DFT results

According to r²SCAN, Ge2LiMn3Te6(01-18) surface [R-3m, #166] has a work function of 4.90 eV.

At the r2SCAN+rVV10 level, As3Ga4LiTe2 [I-4m2, #119] shows a formation energy per atom of -0.53 eV atom⁻¹.

At the r²SCAN level, LiN12Sn5VZn5 [Pc, #7] shows a volume per atom of 13.1 A^3/atom.

At the a photodiode's simulation (drift-diffusion, with HSE06's gap and AMSET on r2SCAN's bands) level, bismuth disulfide [C2/m, #12] (wavelength: 530, thickness: 500, diameter: 5, bias: 0, gap: HSE06, bands: semilocal) shows a bandwidth (BW) as a photodiode of 11.31 GHz, a QE at 530 nm of 100 %, a bandwidth-efficiency product of 11.25 GHz and a saturation photocurrent density of 4666.3 A/cm².

According to DD-RSH-CAM with spin-orbit coupling, BeK2Se2 [Ibam, #72] has a computed DD-RSH-CAM Eg(min. direct) − Eg(fundamental) of 0.10 eV.

At the r²SCAN level, As4Mg [P21/c, #14] shows a volumetric mass density of 4.59 g/cm³ and a cohesive energy Ec of 2.94 eV atom⁻¹. As measured, As4Mg (P41212) has a density of 4.62 g/cm³.

According to r²SCAN, AgCuHgSiTe4 [I-4] has a shear elastic modulus of 19 GPa and a Young's modulus E of 50 GPa.

According to r²SCAN, the (100) surface of CoNiBe2 [I4/mmm] (no spin) has a surface energy per unit area of 2.99 J/m^2.

According to r²SCAN, Ba2PbSbO6 [C2/m] has a volume per atom of 15.5 A^3/atom.

At the r²SCAN level, As2BiCs5Si [Pnma, #62] shows a κL along the highest-κ direction at 300 K (r2SCAN, BTE) of 0.29 W/mK.

At the r²SCAN level, Al3GaN4(210) surface [P-43m, #215] shows a surface energy per unit area of 3.45 J/m^2.

At the r²SCAN level, CaOS2Zn2(11-21) surface [P3m1, #156] shows a surface energy per unit area of 0.81 J/m^2.

According to r2SCAN+U, iron vanadate [I41md, #109] has a volumetric mass density of 4.69 g/cm³. As measured, FeVO4 (P-1) has a density of 3.68 g/cm³.

At the r2SCAN+rVV10 level, SrPb4SeS4 [I4/m] shows a volumetric mass density of 6.90 g/cm³, a decomposition energy (negative if stable) of 17 meV/atom and a cohesive energy Ec of 3.96 eV atom⁻¹.

At the r2SCAN+rVV10 level, AgAlSeTe [I212121, #24] shows a magnetization M of 0.00 Bohr magnetons per atom.

According to phonons alone in PBEsol, with the spins held in order, at 300 K, Ag3Mn [I4/mmm, #139] has an intrinsic (phonon-limited) resistivity ρ at 300 K of 8.31 uOhm cm and an electron MFP for e-ph scattering ℓe-ph(300 K) of 23.8 nm.

According to r²SCAN, Tc2TeTi [Fm-3m, #225] has a formation energy per atom of -0.26 eV atom⁻¹.

According to Meep, on r2SCAN with the gap of HSE06, Al3Ga4I16Tl [P1, #1] (gap: HSE06, wavelength: 190, period: 100, width: 30, height: 150) has a 190 nm extinction ratio as a wire-grid polarizer of 34.6 dB and a pass-axis transmittance of the wire grid at 190 nm of 28 %.

At the r2SCAN, from the elastic constants level, IrPTe [Pca21, #29] shows a longitudinal elastic wave velocity of the polycrystalline aggregate of 5.48 km s⁻¹, a polycrystalline transverse sound velocity of 3.27 km s⁻¹ and a ΘD (elastic) of 405 K.

At the r²SCAN level, Mg3O12SrTlV3 [C2/c, #15] shows a B0 of 103 GPa.

At the G0W0 from r2SCAN, with spin-orbit coupling where it matters, at 300 K level, As4Cd2GeSi [I-4, #82] shows a hole DOS effective mass (G0W0) of 0.28 m_e.

According to r2SCAN+U, triclinic bismuth nickelate has a largest local moment of 1.66 Bohr magnetons, a Js of 0.00 T and a magnetic energy difference ΔE = E_other − EFM (lowest-energy other order) of -57 meV per magnetic atom. Experiment gives it an ordered moment of 1.76 μB (for Ni, 5 K, neutron powder diffraction).

At the r²SCAN level, In4O6Y [I4/mmm, #139] shows a volumetric mass density of 5.77 g/cm³, a decomposition energy (negative if stable) of 193 meV/atom, a cohesive energy Ec of 4.75 eV atom⁻¹ and a density of states at the Fermi level of 0.31 per eV per atom.

At the r²SCAN level, Ba2Ir3Si5 [Ibam] shows a formation energy per atom of -0.61 eV atom⁻¹.